Computed values

Within r²SCAN, an In-on-Pd substitution (In(Pd)) in rhombohedral BaPdNiGa in R3m (1 in 8) is found to have a lattice parameter a of 4.337 angstrom, a unit-cell parameter c of 16.79 angstrom, a mean dopant–neighbour distance over the 6 closest atoms of 2.674 angstrom and a lattice volume change on a per-atom basis of 1.806 %. Within GGA-PBEsol, orthorhombic SrFe2NAs in Cmcm is found to have a lattice parameter a of 3.860 angstrom, a b-axis length of 10.53 angstrom, a unit-cell parameter c of 6.789 angstrom, a ρ of 6.939 g/cc, an avg. NN distance r_NN of 2.040 angstrom and a shortest interatomic distance of 1.727 angstrom. Within r²SCAN, a Hg-on-Al substitution (Hg(Al)) in tetragonal AlB4N5 in I-4 (1 in 4) is found to have a lattice parameter a of 5.994 angstrom, a unit-cell parameter c of 3.848 angstrom, a mean dopant–neighbour distance over the 4 closest atoms of 2.054 angstrom and a lattice volume change on a per-atom basis of 3.138 %. Cd substituting for Na in NaSrBO3 in P21/c (1 in 8) was studied in r²SCAN, where its lattice parameter a equals 5.349 angstrom, its b-axis length equals 9.200 angstrom, its unit-cell parameter c equals 6.110 angstrom, its mean dopant–neighbour distance over the 6 closest atoms equals 2.523 angstrom and its lattice volume change on a per-atom basis equals 1.726 %. Bi substituting for Sn in CdSn2Te3 in I4/mmm (1 in 10) was studied in r²SCAN, where its lattice parameter a equals 4.447 angstrom, its unit-cell parameter c equals 18.85 angstrom, its mean dopant–neighbour distance over the 6 closest atoms equals 3.154 angstrom and its lattice volume change on a per-atom basis equals 0.653 %. HfZr2Cu in P4/mmm was studied in r²SCAN, where its lattice parameter a equals 3.171 angstrom, its unit-cell parameter c equals 7.951 angstrom, its ρ equals 8.817 g/cc, its avg. NN distance r_NN equals 2.928 angstrom and its shortest interatomic distance equals 2.856 angstrom. Measurements on NiPSe3 (C2/m) find a = 6.13, b = 10.617, c = 6.868 Å (295 K, powder X-ray diffraction, on the paper's own axes). Within r2SCAN+rVV10, NiPSe3 in C2/m (remark: not the ground state) is found to have a lattice parameter a of 6.143 angstrom, a b-axis length of 10.64 angstrom and a unit-cell parameter c of 6.913 angstrom. A Bi-on-Se substitution (Bi(Se)) in rhombohedral Te2Se in R3m (1 in 16) was studied in r2SCAN+D3(BJ), where its lattice parameter a equals 4.069 angstrom, its unit-cell parameter c equals 19.54 angstrom, its mean dopant–neighbour distance over the 3 closest atoms equals 3.049 angstrom and its lattice volume change on a per-atom basis equals 0.131 %.